rhombohedral Ga₂NAs (space group R3m)
functional: r2SCAN
density of states within about 0.4 eV of the Fermi level: 0.093 states/eV per atom

hcp Pd(0001), 9.1 Å thick layer
functional: optB86b-vdW
work function: 5.5 eV
measured: Pd (phase not stated): work function = 5.2 eV (approximate, in vacuum)

trigonal ordered In₀.₅Ga₀.₅P(112̄0) (space group P3m1), 4.0 Å thick layer
functional: MACE-MPA-0+D3(BJ) (machine-learned potential)
surface energy: 0.7 J/m²

monoclinic Hg₂SO₄ (space group P2/c)
functional: PBEsol
electron effective mass: 0.36 electron masses

cubic CsO₄Cl(001), 16.2 Å thick layer
functional: LDA
calculated smallest direct gap: 5.398 eV

BiSbSe₃, neutral vacancy on the bismuth sublattice in a sheet, 35-atom supercell, elemental reference states
functional: LDA
formation energy: 2.9 eV

trigonal ordered W₀.₅Mo₀.₅N (space group P3m1), indium-on-molybdenum substitution, 1 out of 9
functional: MACE-MPA-0 (machine-learned potential)
substitution energy: 1.0 eV

trigonal Ti-Ta-W compound Ti₂TaW₃ (space group P3m1)
functional: EAM (force field)
remark: without LO-TO splitting
highest zone-center phonon: 311 cm⁻¹

zinc blende Si₀.₅Ge₀.₅, boron-on-silicon substitution, 1 out of 16
functional: PBEsol
lattice constant a: 5.489 Å
mean distance from the doped site to its 4 nearest neighbours: 2.117 Å
change in volume per atom: -2.713 %

zinc-blende InP (space group F-43m)
functional: PET-OMAD-S (machine-learned potential)
volume: 25 Å³ per atom
measured: volume = 25.27 Å³/atom (diffraction)

trigonal indium gallium aluminum arsenide (InGaAlAs₃) (space group P3m1)
functional: PET-OMAD-S (machine-learned potential)
remark: without LO-TO splitting
highest zone-center phonon: 352 cm⁻¹

half-Heusler LiZnN
functional: RPBE+D3
remark: doubtful: it includes the strain energy of another functional's geometry
formation energy: -0.3 eV per atom
measured: formation enthalpy = -137 kJ/mol (powder, high-temperature oxide melt drop solution calorimetry)

BCT-ZnO
functional: PBEsol
lattice constant a: 5.528 Å
lattice constant c: 3.248 Å

zinc blende MgSe (space group F4̄3m)
functional: HSE06@PBE
calculated band gap: 3.6 eV
measured: band gap = 4.05 eV (zinc blende, 300 K)

tetragonal zinc cadmium mercury selenide (Zn₂CdHgSe₄) (space group P4̄2m)
functional: r2SCAN
electron effective mass: 0.07 electron masses

monoclinic yttrium scandium tantalum oxide (YScTa₂O₈) (space group P2)
functional: TPSS
remark: doubtful
hole mass (harmonic mean over directions): 2.855 m_e

rhombohedral potassium sodium palladium oxide (KNaPd₄O₆) (space group R3m)
functional: MACE-MPA-0 (machine-learned potential)
shear modulus (Hill average): 14.90 GPa
Young's modulus (Hill average): 40.36 GPa
highest zone-centre vibration of the computed cell: 478.7 cm⁻¹
energy of mixing from KPd2O3 and NaPd2O3 in the R-3m structure: 14.71 meV/atom
Poisson's ratio (Hill average): 0.354

monoclinic Nb-W-Mo compound Nb₂W₂Mo(100) (space group C2/m), 12.9 Å thick layer
functional: LDA
density of states within about 0.2 eV of the Fermi level: 0.626 states/eV per atom

Se (space group P3121), I substituting for Se, 1 in 27
functional: PBEsol
substitution energy: 0.8 eV

rhombohedral SnPS₃ (space group R3̄), two-dimensional structure, 1-layer
functional: LDA
hole mass (harmonic mean over directions): 8.798 m_e

tetragonal ScSnSe₂I(100) (space group I4̄m2), 4.5 Å thick layer
functional: BLYP
ionization energy: 5.4 eV

willemite-II Si₃N₄ (space group I4̄3d), neutral vacancy on the nitrogen sublattice, 28-atom host supercell, Si-rich regime
functional: PBE
remark: doubtful: it includes the strain energy of another functional's geometry
formation energy: 3.5 eV

tetragonal Na-Sn compound Na₃Sn(100) (space group I4/mmm), 9.6 Å thick layer
functional: r2SCAN+SOC
remark: doubtful: it includes the strain energy of another functional's geometry
surface energy: 0.4 J/m²

orthorhombic Mo₅B₂Si (space group Fmmm), phosphorus-on-boron substitution, 1 out of 8
functional: LDA
remark: doubtful: it includes the strain energy of another functional's geometry
substitution energy: 0.5 eV